With PBEsol, we obtain for TaNbRu4Ni2 (I4/mmm) a V/N of 13.5 A^3/atom.
Calculations on TaB (tantalum monoboride) (Cmcm) with HSEsol yield a V/N of 11.0 A^3/atom. In experiments on TaB (Cmcm), the volume is 11.21 Å³/atom (diffraction).
Calculations on Li₆Br₂ICl₃ (P1) with r2SCAN yield a V/N of 23.8 A^3/atom.
Calculations on V₂S₃ (vanadium sesquisulfide) (R3̄c) (4 GPa) with N12 yield a V/N of 14.2 A^3/atom.